{"compound": "Zr-Nb-Mn compound ZrNbMn₂", "space_group": "P4/mmm, no. 123", "system": "(110)-oriented surface, slab thickness = 4.3 Å", "method": "LDA", "electron work function [eV]": 3.73}
{"compound": "LaNiSi2", "system": "(11-20) film, about 8 Å thick (on the ordered crystal's own axes)", "method": "HSE06", "electron work function [eV]": 3.67}
{"compound": "Ni-Au-Sn compound Ni₂AuSn₄", "space_group": "R-3m, no. 166", "system": "(11-20)-oriented surface, slab thickness = 6.3 Å", "method": "HSEsol", "electron work function [eV]": 4.45}
{"compound": "Ti-Nb-Zn compound Ti₄Nb₄Zn", "space_group": "I4/mmm, no. 139", "system": "(100)-oriented surface, slab thickness = 18.7 Å", "method": "BEEF-vdW", "electron work function [eV]": 3.71}
{"compound": "Mg₂ZnN₂ (magnesium zinc nitride)", "space_group": "I4/mmm, no. 139", "system": "(100)-oriented surface, slab thickness = 4.7 Å", "method": "r2SCAN", "electron work function [eV]": 3.89}
{"compound": "Th-Pd-In compound Th₂Pd₂In", "space_group": "P4/mbm, no. 127", "system": "(100)-oriented surface, slab thickness = 7.8 Å", "method": "HSE06", "electron work function [eV]": 3.24}
{"compound": "V-Fe-Ga compound V₄Fe₅Ga", "space_group": "P4/mmm, no. 123", "system": "(110)-oriented surface, slab thickness = 6.0 Å", "method": "PBEsol", "electron work function [eV]": 4.79}
{"compound": "YAg2In", "space_group": "Fm-3m", "system": "(110) surface, 4.9 Å film", "method": "r2SCAN+rVV10", "electron work function [eV]": 3.81}
{"compound": "Nb-Rh compound NbRh", "space_group": "P4/mmm, no. 123", "system": "(101)-oriented surface, slab thickness = 6.8 Å", "method": "TM", "electron work function [eV]": 4.69}
{"compound": "Fe-Pt-Pd compound Fe₄Pt₃Pd₂", "space_group": "C2/m, no. 12", "system": "(001)-oriented surface, slab thickness = 23.0 Å", "method": "r2SCAN+rVV10", "electron work function [eV]": 4.90}
{"compound": "Sr-Mg-Ti-Pt compound SrMgTiPt₂", "space_group": "I-4m2, no. 119", "system": "(100)-oriented surface, slab thickness = 8.5 Å", "method": "HSE06", "electron work function [eV]": 3.27}
{"compound": "Ru-Pt-Cu-Al compound Ru₂PtCuAl₂", "space_group": "P4/mmm, no. 123", "system": "(110)-oriented surface, slab thickness = 6.4 Å", "method": "r2SCAN", "electron work function [eV]": 4.85}
{"compound": "Sc4Ga2O", "space_group": "I4/mmm", "system": "(100) surface, 6.3 Å film", "method": "PBEsol", "electron work function [eV]": 3.09}
{"compound": "HfAu5", "space_group": "Cmmm", "system": "(100) surface, 13.0 Å film", "method": "HSE06", "electron work function [eV]": 4.82}
{"compound": "Mg-Sc-Zr compound MgSc₄Zr", "space_group": "P4/mmm, no. 123", "system": "(110)-oriented surface, slab thickness = 11.3 Å", "method": "r2SCAN-L", "electron work function [eV]": 3.08}
{"compound": "Ru-Cu-Al compound RuCu₂Al₆", "space_group": "P-3m1, no. 164", "system": "(0001)-oriented surface, slab thickness = 10.2 Å", "method": "optB88-vdW", "electron work function [eV]": 4.08}
{"compound": "Co-Ni compound Co₄Ni₃", "space_group": "P6₃/m, no. 176", "system": "(0001)-oriented surface, slab thickness = 4.0 Å", "method": "HSEsol", "remark": "doubtful", "electron work function [eV]": 4.39}
{"compound": "Fe₉Ge (iron germanide)", "space_group": "C2/m, no. 12", "system": "(010)-oriented surface, slab thickness = 6.0 Å", "method": "r2SCAN", "electron work function [eV]": 4.72}
{"compound": "Rh-Pd compound Rh₂Pd₃", "system": "(0001) slab, ~11 Å slab cut parallel to {111} of the cubic parent structure, with Ru occupying the outermost Rh sites", "method": "HISS", "electron work function [eV]": 5.58}
{"compound": "Mo-Fe-Pt-Ni compound MoFePtNi", "space_group": "I-4m2, no. 119", "system": "(100)-oriented surface, slab thickness = 3.6 Å", "method": "BEEF-vdW", "electron work function [eV]": 4.92}
{"compound": "TiV₂Se₆ (titanium vanadium selenide)", "system": "neutral Ti-on-vanadium antisite defect in a sheet, 27 atoms/cell", "method": "r2SCAN", "remark": "doubtful", "electron work function [eV]": 5.70}
{"compound": "Sc-Ru-Au compound Sc₅Ru₄Au", "space_group": "P4/mmm, no. 123", "system": "(101)-oriented surface, slab thickness = 9.4 Å", "method": "LDA", "electron work function [eV]": 3.66}
{"compound": "Nb-Ni-Al compound NbNi₂Al", "space_group": "P4/mmm, no. 123", "system": "(110)-oriented surface, slab thickness = 13.7 Å", "method": "r2SCAN+rVV10", "electron work function [eV]": 4.50}
{"compound": "Y-Pt-Cu compound YPt₂Cu", "space_group": "I4/mmm, no. 139", "system": "(100)-oriented surface, slab thickness = 6.1 Å", "method": "PBEsol", "electron work function [eV]": 3.87}
{"compound": "La-Y-Ni-Zn compound LaY₂Ni₄Zn₂", "space_group": "C2/m, no. 12", "system": "(010)-oriented surface, slab thickness = 6.2 Å", "method": "HSE06", "electron work function [eV]": 3.31}
{"compound": "Pd₇MgSb₂As₂", "space_group": "C2/m, no. 12", "system": "(100)-oriented surface, slab thickness = 8.1 Å", "method": "PBEsol", "electron work function [eV]": 4.53}
{"compound": "LaCoGeN", "space_group": "P4/nmm", "system": "(100) surface, 3.8 Å film", "method": "HSE06", "remark": "doubtful", "electron work function [eV]": 3.00}
{"compound": "SmRu₂Ge₂ (samarium ruthenium germanide)", "space_group": "I4/mmm, no. 139", "system": "(100)-oriented surface, slab thickness = 4.2 Å", "method": "PBEsol", "remark": "doubtful", "electron work function [eV]": 4.27}
{"compound": "TaSe₂ (tantalum(IV) selenide)", "space_group": "R-3m, no. 166", "system": "two-dimensional crystal, number of layers: 2", "lab value": "TaSe2 (P63/mmc): work function 5.5 eV (film, 4 layers, in-situ ultraviolet photoemission)", "method": "optB88-vdW", "electron work function [eV]": 4.98}
{"compound": "La3GaO", "space_group": "C2/m", "system": "(110) surface, 12.4 Å film", "method": "SOGGA", "electron work function [eV]": 2.41}
{"compound": "WNiSi (tungsten nickel silicide)", "space_group": "Pnma, no. 62", "system": "(001)-oriented surface, slab thickness = 6.9 Å", "method": "PBEsol", "electron work function [eV]": 4.48}
{"compound": "Sr-Ir-Zn compound Sr₂IrZn", "space_group": "R3m, no. 160", "system": "(11-20)-oriented surface, slab thickness = 10.8 Å", "method": "vdW-DF", "electron work function [eV]": 2.00}